CaBi2 (space group Cmcm) by rev-vdW-DF2 -> volume per atom 30.6 A^3/atom; vs experimental value: volume 30.82 Å³/atom (diffraction)
Tl2TeBr6 (space group P4/mnc) by DFT (PBEsol) -> formation enthalpy -0.58 eV per atom
colquiriite LiCaAlF6 by vdW-DF3-opt2 -> second-order elastic constant C33 107 GPa, second-order elastic constant C44 52.5 GPa, second-order elastic constant C66 38.8 GPa
K4Nb2S11 (space group Pca21) by r2SCAN0 -> calculated band gap E_g 3.21 eV